formula & space group & case & functional & remark & result & expt. \\
\hline
Hf2NSc & P6_3/mmc, #194 & +2.4% uniaxial strain parallel to [11-20] & WC & - & calculated band gap 0.0 eV & - \\
full-Heusler LuPd2Sn & - & under +2.25% shear between [001] and [110] & DFT-PBEsol & - & lowest optical phonon at the zone centre (negative if imaginary) 73.28 cm⁻¹; electron-phonon coupling constant λ 0.783; electrons' mean free path at 300 K 3.958 nm & unstrained LuPd2Sn (Fm-3m): electron–phonon coupling constant = 0.58 (polycrystal, by McMillan's formula, inverted McMillan formula from Tc and the Debye temperature) \\
GaSi5 & P-6m2, #187 & same cell size and shape as GaAl5 & DFT-PBEsol & - & density of states within about 0.2 eV of the Fermi level 0.458 states/eV per atom; Drude plasma energy (mean over directions) 12.07 eV; Drude plasma energy (in the basal plane) 13.15 eV; Drude plasma energy (along c) 9.561 eV; resistivity times mean free path, ρλ (mean over directions) 5.115 10⁻¹⁶ Ω m²; resistivity times mean free path, ρλ (in the basal plane) 4.441 10⁻¹⁶ Ω m² & - \\
LaSc3 & P-6m2, #187 & - & SevenNet-l3i5 (machine-learned potential) & - & volume 27 Å³ per atom & - \\
Al5As3N2 & Imm2, #44 & - & BEEF-vdW & - & formation energy -0.6 eV per atom & - \\
LiIBr2 & P63/mmc & - & vdW-DF3-opt1 & - & volume 30 Å³ per atom & - \\
Mg2NiCu & P4/mmm & - & r²SCAN+rVV10 & - & density of states within about 0.2 eV of the Fermi level 0.440 states/eV per atom; mean Fermi velocity 6.409 10⁵ m/s & - \\
AuCu3Zn4 & P4/mmm, #123 & - & DFT-PBEsol & - & formation energy -0.1 eV per atom & - \\
LiS & P-1, #2 & - & DFT-PBEsol & - & calculated smallest direct gap 1.746 eV & - \\
CdMg2Te4Zn & Amm2, #38 & - & DFT (LDA) & - & electron effective mass 0.12 electron masses & - \\
AuLaPt2 & P4/mmm, #123 & - & r²SCAN+D3(BJ)-ATM+SOC & - & volume 19 Å³ per atom & - \\
Ruddlesden-Popper F7K3Zn2 & - & - & r²SCAN+D3(BJ)-ATM & - & formation energy -2.9 eV per atom & - \\
PPt3Y & P4mm, #99 & ε_biax = -1% in the (001) plane & PET-MAD-S 1.6 (machine-learned potential) & without LO-TO splitting & highest zone-center phonon 432 cm⁻¹ & - \\
Mg2Se5Sn4Te & P3m1, #156 & - & MACE-MPA-0 (machine-learned potential) & - & lowest optical phonon at the zone centre (negative if imaginary) 28.56 cm⁻¹ & - \\
Zr2TaRu6In3 & Cmmm & - & AM05 & doubtful: it includes the strain energy of another functional's geometry & energy of mixing from TaRu2In and ZrRu2In in the P4/mmm structure -13.80 meV/atom & - \\
CSi6Sn3 & Imm2, #44 & - & DFT-HSE06 & - & volume 22 Å³ per atom & - \\
Al5AsGaN5 & Cm, #8 & - & PET-OMAD-S (machine-learned potential) & - & elastic Debye temperature 674.2 K & - \\
CdCsP & P4/nmm, #129 & - & DFT-PBEsol & - & volume 29 Å³ per atom & - \\
CaGeTe2 & R-3m, #166 & - & r²SCAN0 & - & calculated band gap 2.9 eV & - \\
CaZnOS & P3m1 & - & DFT-PBEsol & - & volume 17 Å³ per atom & - \\
Cu3SSe3Ta & R3m, #160 & - & PET-MAD-S 1.6+D3(BJ) (machine-learned potential) & - & mean lattice thermal conductivity at 300 K 5.453 W/(m K); lattice thermal conductivity across the c axis at 300 K 5.378 W/(m K); lattice thermal conductivity along the c axis at 300 K 5.603 W/(m K); mean lattice thermal conductivity at 300 K with a single isotope of each element 5.502 W/(m K) & - \\
GeS8V3 & Immm, #71 & - & DFT-HSE06 & - & magnetic moment 0.2 μB per atom & - \\
OZn & P4_2/mmc, #131 & - & DFT-PBEsol & - & volume 12 Å³ per atom & OZn (P63mc): volume = 11.90 Å³/atom (298 K, diffraction) \\
AlInS6Zn3 & R3m, #160 & - & B1WC & - & calculated band gap 0.8 eV & - \\